Simulation summary

Calculations on CaRh6As3Te (P-6m2) with DFT-PBEsol yield a cell volume per atom of 16.0 Å³ per atom.

Calculations on ordered W0.5Mo0.5F3 (R-3) with r2SCAN+U yield a cell volume per atom of 14.2 Å³ per atom.

With r2SCAN+U, we obtain for LaCoO3 (Pnma) a cell volume per atom of 11.9 Å³ per atom. In experiments on LaCoO3 (Pm-3m), the volume is 11.15 Å³/atom (diffraction).

Calculations on Ba3P14 (C2) with r2SCAN+rVV10 yield a cell volume per atom of 27.1 Å³ per atom. As measured, Ba3P14 (P21/c) has a volume of 24.94 Å³/atom (diffraction).

With r2SCAN+rVV10, we obtain for Cs2LiI3 (Cmcm) a cell volume per atom of 43.5 Å³ per atom.

With r2SCAN+rVV10, we obtain for Mn5As2Te2 (P-3m1) a cell volume per atom of 20.7 Å³ per atom.

With DFT-r2SCAN, we obtain for KTlGe2I6 (Fm-3m) a cell volume per atom of 40.4 Å³ per atom.

With r2SCAN+rVV10, we obtain for Li3Y2As2P (R-3m) a cell volume per atom of 18.6 Å³ per atom.

With r2SCAN+rVV10, we obtain for Li2MgRuSi (R3m) a cell volume per atom of 14.1 Å³ per atom.

Calculations on Cs2LiScI6 (P-3m1) with r2SCAN+rVV10 yield a cell volume per atom of 39.7 Å³ per atom.

Calculations on pyrophanite (manganese(II) titanate) with r2SCAN+U+rVV10 yield a cell volume per atom of 10.8 Å³ per atom. In experiments on it, the volume is 10.89 Å³/atom (diffraction).

Calculations on CuHfF6 (I4/mmm) with DFT-r2SCAN yield a cell volume per atom of 16.1 Å³ per atom.

Calculations on La2NiZrO6 (P21/c) with DFT-PBE yield a cell volume per atom of 13.4 Å³ per atom.

With DFT-PBE, we obtain for LiIr (Pm-3m) a cell volume per atom of 12.1 Å³ per atom. As measured, LiIr (P-6m2) has a volume of 13.36 Å³/atom (diffraction).

With DFT-r2SCAN, we obtain for TmCd3 (Cmcm) a cell volume per atom of 22.5 Å³ per atom. In the lab, TmCd3 (Cmcm) shows a volume of 22.60 Å³/atom (diffraction).

Calculations on Pa3Os2RhP3 (P3m1) with DFT-PBEsol yield a cell volume per atom of 17.7 Å³ per atom.